{"compound": "CoNi2Ga", "space_group": "P4/mmm, No. 123", "system": "-1% equibiaxial strain in (001)", "method": "GGA-PBEsol", "remark": "without LO-TO splitting", "highest Γ-point phonon frequency [1/cm]": 293}
{"compound": "UAs2", "space_group": "Pnma, No. 62", "method": "GGA-PBEsol", "net magnetic moment μ [Bohr magnetons per atom]": 0.65}
{"compound": "Sr2GaP2O8F2", "space_group": "P2_1/c, No. 14", "system": "-0.75% equibiaxial strain in (001)", "method": "GGA-PBEsol", "energy relative to the unstrained structure [meV per atom]": 0.660, "⟨σ_∥⟩ (tension positive) [GPa]": -1.117}
{"compound": "Na2TlNbO4", "space_group": "I-42m, No. 121", "method": "DFT-LDA", "remark": "without LO-TO splitting", "highest Γ-point phonon frequency [1/cm]": 804}
{"compound": "ordered Si0.5Ge0.5O2", "space_group": "Cmmm, No. 65", "method": "SCAN", "E_f [eV atom⁻¹]": -2.38}
{"compound": "Ti4Mg3", "space_group": "I4/mmm, No. 139", "method": "MACE-MPA-0 (machine-learned potential)", "isotropic shear modulus μ (Hill approximation) [GPa]": 26.50, "Hill Young's modulus E_H [GPa]": 70.52, "C11 [GPa]": 158.6, "C12 [GPa]": 5.81, "C13 [GPa]": 46.77, "C33 [GPa]": 109.3}
{"compound": "Mg2Sn4CN", "space_group": "P-3m1, No. 164", "method": "HSE", "DOS within ~0.2 eV of E_F [states/eV per atom]": 0.379}
{"compound": "delta-SnAu", "space_group": "P6_3/mmc, No. 194", "method": "HSE12", "volume per atom [Å³/atom]": 22.8, "experimental value": "volume 22.35 Å³/atom (diffraction)"}
{"compound": "C4H12Si", "space_group": "Pnma, No. 62", "method": "DFT-LDA", "average electron effective mass [m_e]": 0.60}
{"compound": "TaPdTe4", "space_group": "Cm", "system": "+1% biaxial strain in the (100) plane, other dimensions held", "method": "r2SCAN+rVV10", "average nearest-neighbor distance [Å]": 2.711, "distance from palladium to the closest atom in its first coordination shell [Å]": 2.721, "distance from palladium to the furthest atom in its first coordination sphere [Å]": 3.244}
{"compound": "Co3CuAl2", "space_group": "P3m1", "system": "at 4.5 GPa", "method": "r²SCAN", "net magnetic moment μ [Bohr magnetons per atom]": 0.79}
{"compound": "Na4Ga3Ge", "space_group": "Pmm2", "method": "SevenNet-0 (machine-learned potential)", "incompressibility [GPa]": 16}